## cubic HfO₂ (#225)
r2SCAN results
remark: doubtful
volume: 10.6 Å³ per atom
measured: volume = 11.15 Å³/atom (diffraction)

## CdPbS₂ (#166)
PBEsol results
volume: 22.6 Å³ per atom

## Sn₂Zn₃Ag₃ (#6), +0.5% biaxial strain in the (010) plane
PBEsol results
volume: 18.4 Å³ per atom

## Cu3Al (P4/mmm)
PBE results
volume: 12.6 Å³ per atom